tetragonal YScGa2O4Se2 (space group #107) by TASK -> hole mass (harmonic mean over directions) 0.726 m_e
Hf4GaGe (space group I422) by PBEsol -> density of states within about 0.4 eV of the Fermi level 0.774 states/eV per atom, highest zone-centre vibration of the computed cell 238.3 cm⁻¹
trigonal TiPtS3Se (space group #156), -0.8% (0001) biaxial strain by r²SCAN+D3(BJ) -> strain normal to the (0001) plane 0.828 %
NaAg3SnSe4 (space group P-43m) by PBEsol (remark: without LO-TO splitting) -> highest zone-center phonon 224 cm-1
orthorhombic Nb4Pt (space group #69), constrained to the Nb4Ni lattice by PBEsol -> lowest optical phonon at the zone centre (negative if imaginary) 49.58 cm⁻¹
monoclinic Fr3Cs3H2Cl4 (space group #12) by PBEsol -> static dielectric constant 7
TiNb2Mn3 (space group P4/mmm) by PET-OMat-S (machine-learned potential) -> formation energy -0.2 eV/atom
Pd2InGa (space group P4/mmm) by TPSS -> formation energy -0.6 eV/atom
tetragonal ordered In0.25Ga0.75N (space group #115), +2.25% axial strain in the [100] direction by r²SCAN -> energy relative to the unstrained cell 4.656 meV/atom, uniaxial stress, positive in tension 5.298 GPa
hexagonal AgGa (space group #187) by vdW-DF3-opt1 -> volume 17 Å³/atom [measured: AgGa (Pm-3m): volume 15.94 Å³/atom (diffraction)]
α-quartz SiO2 (space group P3221), at 3 GPa by r²SCAN -> volume 12 Å³/atom [measured: SiO2 (P3121) at ambient pressure: volume 12.58 Å³/atom (diffraction)]
tetragonal CsAgI2 (space group #129), constrained to the CsAgBr2 lattice by PBEsol -> calculated smallest direct gap 1.835 eV
KCuO (space group I4/mmm) by HSE06 (remark: without LO-TO splitting) -> highest zone-center phonon 599 cm-1
cubic PtAlSn (space group #216) by PBEsol+SOC -> density of states within about 0.2 eV of the Fermi level 0.331 states/eV per atom, mean Fermi velocity 9.280 10⁵ m/s
hexagonal BaCdBO3F (space group #174) by MS1 -> formation energy -2.5 eV/atom
monoclinic Si3C (space group #12), -1.5% (001) biaxial strain by GFN1-xTB (tight binding) -> volume 16 Å³/atom
quartz-type germanium dioxide, shear strain of +4.5% between the [1-100] and [11-20] directions by r²SCAN -> lowest optical phonon at the zone centre (negative if imaginary) 118.1 cm⁻¹, mean electronic relative permittivity 2.953, long-wavelength refractive index (mean over directions) 1.718 [measured: unstrained GeO2 (P42/mnm): electronic permittivity 4.1 (in the basal plane); unstrained GeO2 (quartz, P3121): refractive index 1.735]
monoclinic ZnHgSSe (space group #9) by r²SCANh -> volume 24 Å³/atom
trigonal calcium metatantalate (space group #162) by PBEsol -> volume 13 Å³/atom [measured: CaTa2O6 (Pnma): volume 12.41 Å³/atom (diffraction)]
trigonal BaIrRhO6 (space group #149), -1% axial strain in the [0001] direction by LAK -> calculated band gap 0.0 eV
Al2AsSb (space group I-42d) by PBEsol (remark: doubtful) -> mean electronic relative permittivity 10.95, long-wavelength refractive index (mean over directions) 3.309
Cd2Zn3S3Se2 (space group Imm2), +3% biaxial strain in the (010) plane by r²SCAN+D3(BJ)-ATM -> volume 24 Å³/atom
cubic ordered MgS0.25Se0.75 (space group #221), -1.5% axial strain in the [001] direction by LDA -> energy relative to the unstrained cell 1.841 meV/atom, uniaxial stress, positive in tension -2.062 GPa
L12 PtPd3 by PBEsol (remark: doubtful) -> mean Fermi velocity 2.616 10⁵ m/s